DFT results

| Compound | Symmetry | Case | experiment | Method | Result |
|---|---|---|---|---|---|
| Mg3Ga | Pm-3m | - | - | r2SCAN meta-GGA | mass density 2.95 g/cm³; energy above the convex hull of competing phases 45 meV/atom; E_coh 2.07 eV/atom; DOS at the Fermi level 0.37 per eV per atom |
| Cu2HgSnSe2S2 | C2 | - | - | HSE06 hybrid DFT | theoretical band-gap energy 0.59 eV |
| ordered In0.125Al0.875Sb | F-43m | temperature: 300 | - | DFT (PBEsol) | κL along the c axis at 300 K from the phonon BTE with PBEsol 20.49 W/m-K |
| yttrium platinum borocarbide | I4/mmm | - | - | r2SCAN meta-GGA | total magnetic moment per atom 0.00 Bohr magnetons per atom |
| ScInSe3 | Cmc21 | - | - | r2SCAN+rVV10, averaged at 300 K | average effective mass of holes 0.64 m_0 |
| Ta5Ga2As | Fmmm | - | - | r2SCAN+rVV10 | total magnetic moment per atom 0.00 Bohr magnetons per atom |
| ordered Mg0.75Zn0.25Se | Pmn21 | - | - | HSE06 hybrid DFT | total magnetic moment per atom 0.00 Bohr magnetons per atom |
| phenacite-type trigermanium tetranitride | - | - | - | r2SCAN meta-GGA | total magnetic moment per atom 0.00 Bohr magnetons per atom |
| NdCd12 | I4/mmm | - | - | r2SCAN meta-GGA | mass density 8.61 g/cm³; energy above the convex hull of competing phases 24 meV/atom; DOS at the Fermi level 0.21 per eV per atom |
| AlV4S8 | F-43m | - | - | r2SCAN meta-GGA | modulus of rigidity 49 GPa; E-modulus 123 GPa |
| pyrochlore Y2Hf2O7 | Fd-3m | - | - | HSE06 hybrid DFT | atomic volume 13.0 Å3/atom |
| Fe8Co2Si | C2/m | (001) surface plane | - | r2SCAN meta-GGA | γ_surf 2.32 J m⁻² |
| HfIr2Zn | Fm-3m | (110) surface plane | - | r2SCAN meta-GGA | E_vac − EF 4.62 eV |
| Pd5In3 | Pbam | - | - | r2SCAN meta-GGA | total magnetic moment per atom 0.00 Bohr magnetons per atom |
| CuAl2-type Ta2Ni | - | - | volume 15.69 Å³/atom (diffraction) | r2SCAN meta-GGA | atomic volume 15.4 Å3/atom |
| SrSn3S4 | Pm | - | - | strained cells' levels (r2SCAN, without spin-orbit coupling) | deformation potential Ξ of the conduction band 1.8 eV |
| alpha-strontium metagermanate | - | - | - | r2SCAN with the gap of HSE06, with independent particles | k_film(193 nm) 0.17; film RI at 193 nm 1.99 |
| TiMo3 | Immm | (114) surface plane | - | r2SCAN meta-GGA | E_vac − EF 4.12 eV |
| CdInAlTe4 | I-4 | temperature: 900, carriers: electrons, doping: 19 | - | phonons at Γ and the response to a field (r2SCAN+rVV10) | relative permittivity εr (static, AMSET input) 10.7; effective polar phonon energy 21 meV |
| molybdenum mononitride | P63/mmc | - | - | r2SCAN meta-GGA | lowest principal value of ρe-ph at 300 K from r2SCAN with any correction for spin-orbit interaction 14.03 micro-ohm cm |
| ScMg2Zn | I4/mmm | (100) surface plane | - | r2SCAN meta-GGA | γ_surf 1.15 J m⁻² |
| Nd2IrAg | P21/m | - | - | DFT (PBEsol) | bulk modulus K 84 GPa |
| Rb2O2 | Immm | - | - | r2SCAN+rVV10 | atomic volume 21.6 Å3/atom |
| Pt5ZnGa2 | Cmmm | - | - | Meep, on r2SCAN | extinction ratio of the wire grid at 365 nm 27.1 dB; wire-grid polarizer transmittance at 365 nm 66 % |
| Na2ZnPtO4 | P2/c | temperature: 600, bands: hse06, carriers: holes, doping: 19 | - | AMSET without the carriers' screening of phonons (r2SCAN's bands fitted to HSE06's, with spin-orbit coupling) | p-type carrier mobility at 600 K computed with AMSET 0.0 cm² V⁻¹ s⁻¹; second-best-axis μp at 600 K computed with AMSET 0.0 cm² V⁻¹ s⁻¹; relative contribution of polar optical phonons to hole scattering in the pure crystal at 600 K 99 %; intrinsic hole–polar-phonon scattering rate at 600 K 672.9 per ps; AMSET-calculated mobility at 600 K for a hole concentration of 10¹⁹ cm⁻³ 0.0 cm² V⁻¹ s⁻¹; p-type conductivity at p = 10¹⁹ cm⁻³ and 600 K (AMSET) 1 S/cm |
| LiLa(CN2)2 | P21/m | - | - | r2SCAN meta-GGA | mass density 3.67 g/cm³; energy above the convex hull of competing phases -4 meV/atom; E_coh 5.86 eV/atom |
| In4Se | I4/m | (310) surface | - | r2SCAN+rVV10 | E_vac − EF 4.02 eV |
| Sr4Bi2O | I4mm | - | - | r2SCAN meta-GGA | mass density 5.85 g/cm³; energy above the convex hull of competing phases -66 meV/atom; E_coh 3.80 eV/atom |
| 312 MAX phase Ti3SnC2 | - | - | - | r2SCAN meta-GGA | total magnetic moment per atom 0.00 Bohr magnetons per atom |
| germanium disulphide | R-3m | - | GeS2 (amorphous): shear modulus 8.9 GPa, Young's modulus 20 GPa | r2SCAN+rVV10 | modulus of rigidity 27 GPa; E-modulus 67 GPa |
| LaCuGa2 | Cmmm | (101) surface plane | - | r2SCAN meta-GGA | γ_surf 1.16 J m⁻² |
| Pm4HgS2 | Cmcm | - | - | r2SCAN+rVV10 | mass density 7.49 g/cm³; energy above the convex hull of competing phases 8 meV/atom; DOS at the Fermi level 0.60 per eV per atom |